At the PET-OMAD-S (machine-learned potential) level, HfZr3In2 (P-3m1) shows an atomic volume of 21.5 Å3/atom. According to WC, Ba2Cu2HfSe3S2 (C2/m) (remark: doubtful: it includes the strain energy of another functional's geometry) has an enthalpy of formation of -1.44 eV/atom. According to TM, AuZn5 (P-62m) (at a pressure of 7.5 GPa) has an atomic volume of 13.4 Å3/atom. According to mBEEF, Cs2PbCl6 (P-3m1) has an effective mass of electrons of 0.90 m_0. According to PBEsol on HSE06 bands + spin-orbit coupling, GaAlN2 (R3m) (at a pressure of 6 GPa) has a μ_n (directional avg., T = 300 K) of 1247 cm²/Vs, an ab-plane electron mobility μ_e at room temperature of 1226 cm²/Vs, a c-axis electron mobility μ_n (300 K) of 1290 cm²/Vs, a μ_h (300 K, directional average) of 66.40 cm²/Vs and a hole mobility perpendicular to the c axis at room temperature of 90.94 cm²/Vs. Experimentally, Al0.5Ga0.5N (alloy, P63mc) has an electron mobility of 74 cm²/(V s) (film, 4.4e+18 carriers per cm³, n-type, Si-In co-doped) and an electron mobility of 33.6 cm²/(V s) (film, doped, 1.4e+18 carriers per cm³, 295 K, Hall mobility, van der Pauw Hall effect). Experimentally, Al0.5Ga0.5N (alloy, wurtzite, P63mc) has a hole mobility of 2.7 cm²/(V s) (film, 2.2e+17 carriers per cm³, p-type, Mg-doped, on AlN/sapphire template). According to MS0, HfSnS3Se (Pm) (same cell size and shape as TiSnS3Se) (remark: doubtful: the gap is so narrow that the bands may be crossed or inverted) has a calculated smallest direct gap of 1.233 eV. According to HSE06, Rb2CdZrO4 (I-4) has a calculated smallest direct gap of 4.473 eV. At the SevenNet-l3i5 (machine-learned potential) level, K5AuO2S (P4/mmm) shows an enthalpy of formation of -1.08 eV/atom. At the r2SCAN level, Cs2SnBr3ClI2 (Fmm2) shows an enthalpy of formation of -1.49 eV/atom. According to PBEsol, Bi4S5Te (C2/m) (remark: without LO-TO splitting) has a highest-frequency Γ mode without LO–TO splitting of 273 cm^-1. According to PBEsol, Sr2Ir3Au (R-3m) has a theoretical density of 13.68 g/cm^3, a mean NN distance of 2.873 Å, an a of 5.422 Å, a c-axis lattice parameter of 13.57 Å and a mean bond length between the Au site and its 6 nearest neighbours of 2.750 Å. At the HSE06 level, PtRuNi2Si2 (P4mm) shows a density of states within about 0.2 eV of the Fermi energy of 0.276 states/eV per atom, a G_VRH of 69.44 GPa, a Young's modulus (Voigt–Reuss–Hill average) of 190.4 GPa, a C11 of 277.1 GPa, a C12 of 240.8 GPa and a C13 of 200.5 GPa.